Simulation summary

With r2SCAN+D4, we obtain for rock salt SrO (space group Fm3̄m) a TO phonon at Γ of 217 cm⁻¹. Measurements on it find a zone-centre TO phonon of 227 cm⁻¹. Calculations on FeI₂ (space group P3̄m1) (at the r2SCAN+U+rVV10 geometry) with PBEsol with its own U and V yield a spin moment of Fe of 3.67 μB. As measured, it has an ordered moment of 3.7 μB (CdI2 type, for Fe). With PBE0, we obtain for Cs3Cu2I5 (space group Pnma) a calculated least direct gap of 4.42 eV. As measured, it has a band gap of 3.8 eV (single crystal). Calculations on KB3O5 (space group P21/c) with PBE0 yield a lattice constant a of 9.419 Å, a lattice constant b of 6.668 Å, a lattice constant c of 21.167 Å and a cell angle β of 94.03 degrees. Calculations on B2 GaRu with PET-MAD (a learned potential that was trained on r2SCAN), at its own relaxed structure and not DFT's yield a formation energy of -0.32 eV per atom. When GaRu (Pm-3m) is measured, the formation enthalpy is -70.8 kJ/mol (give or take 0.024, by direct synthesis calorimetry). Calculations on Mn2ZnAs2 (space group P-3m1) with rev-vdW-DF2 (remark: in its own antiferromagnetic order) yield a net magnetic moment of 0.00 μB per atom. With BEEF-vdW, we obtain for L21 InMnCu₂ a volume of 15.5 Å³ per atom. In experiments on it, the volume is 15.02 Å³/atom (diffraction). With revPBE, we obtain for L21 SnHfRu₂ a formation energy of -0.57 eV per atom. With optB86b-vdW, we obtain for L12 Pt₃Y (space group Pm3̄m) a formation energy of -1.03 eV per atom. Experiment gives it a formation enthalpy of -347.6 kJ/mol (direct synthesis calorimetry). Calculations on alpha-Ti (space group P63/mmc) with LAK yield an isotropic shear modulus of 59.4 GPa, an isotropic Young's modulus of 153 GPa, an isotropic Poisson's ratio of 0.283, an elastic constant C11 of 194 GPa, an elastic constant C12 of 90.1 GPa and an elastic constant C13 of 68.7 GPa. Measurements on it find a shear modulus of 44 GPa (alpha, hcp, commercially pure), a Young's modulus of 117 GPa (hcp), a Poisson's ratio of 0.33 (hcp), a C11 of 162.4 GPa (single crystal), a C12 of 92 GPa (hcp alpha, single crystal, ultrasonic) and a C13 of 66 GPa (single crystal). Calculations on ZnNd₂BaO₅ (space group I4/mcm) with DFT-LDA yield a static dielectric constant of 23.3. Measurements on it find a static permittivity of 22.6 (ceramic, microwave frequency). With r2SCAN meta-GGA, we obtain for NaCl-type RbI a longitudinal speed of sound of 2.30 km/s, a transverse speed of sound of 1.26 km/s and a Debye temperature of 107 K. Experiment gives RbI (Fm-3m) a longitudinal speed of sound of 2.25 km/s (at 298 K), a transverse speed of sound of 1.16 km/s (B1, polycrystal) and a Debye temperature of 115 K (measured at about half the Debye temperature). With DFT (PBE), we obtain for C15 LaRh2 (space group Fd-3m) a formation energy of -0.68 eV per atom. With revPBE, we obtain for Tl₂TeI₆ (space group P2₁/c) (remark: it relaxed far from the starting structure) a volume of 55.4 Å³ per atom. Experimentally, it has a volume of 40.12 Å³/atom (diffraction). With RPBE, we obtain for rhombohedral NiS a volume of 14.3 Å³ per atom. In the lab, NiS (R3m) shows a volume of 14.02 Å³/atom (diffraction). With DFT (PBEsol), we obtain for chalcopyrite GaCuS₂ an elastic constant C33 of 120 GPa, an elastic constant C44 of 52.7 GPa and an elastic constant C66 of 53.3 GPa. Calculations on hexagonal NbSi₂ (structure relaxed at the r²SCAN level) with RPA yield a cohesive energy of 5.80 eV per atom. With HSEsol, we obtain for rhombohedral BiI₃ a lattice constant a of 7.576 Å and a lattice constant c of 21.163 Å. In experiments on BiI3 (R-3), a = 7.519, c = 20.721 Å (single crystal, 298 K). Calculations on ThOSe (space group P4/nmm) with BEEF-vdW yield a formation energy of -2.94 eV per atom. Calculations on VMoO5 (space group P4/n) with r2SCAN0 yield a spin moment of V of 0.70 μB. When it is measured, the ordered moment is 0.41 μB (for V, 2 K, neutron powder diffraction). With r2SCANh, we obtain for α-Mg₂SiO₄ a lattice constant a of 10.157 Å, a lattice constant b of 5.959 Å and a lattice constant c of 4.740 Å. Experimentally, it has a = 10.213, b = 5.985, c = 4.752 Å (295 K, diffraction, on the paper's own axes). Calculations on MgCu2-type Fe₂Y with RPBE yield a formation energy of -0.06 eV per atom. Calculations on KTiO(AsO4) (space group Pna21) with r2SCAN+D4 yield a calculated least direct gap of 3.62 eV. As measured, KTiO(AsO4) (Pna21) has an optical gap of 3.29 eV (along a, polarized transmission). With HSE06+D3, we obtain for VInO₄ (space group Cmcm) a formation energy of -2.09 eV per atom.